VMoGe4 (#11)
functional: optB86b-vdW
density of states N(E) averaged over approximately E_F ± 0.4 eV: 0.439 states/eV per atom

SiGe (R-3m)
functional: optB88-vdW
theoretical direct band gap: 0.862 eV

MnTe (P63/mmc), +2.4% biaxial strain in the (0001) plane
functional: MACE-MPA-0 (machine-learned potential)
atomic volume: 24.3 Å3/atom
expt.: unstrained MnTe (Fm-3m): volume 26.73 Å³/atom (diffraction)

LaPd2Sb2 (#129), biaxial ε_∥ = +1%, (100) plane
functional: GGA-PBEsol
density of states N(E) averaged over approximately E_F ± 0.2 eV: 0.385 states/eV per atom
total energy per atom referenced to zero strain: 1.224 meV atom⁻¹
⟨σ_∥⟩ (tension positive): 0.924 GPa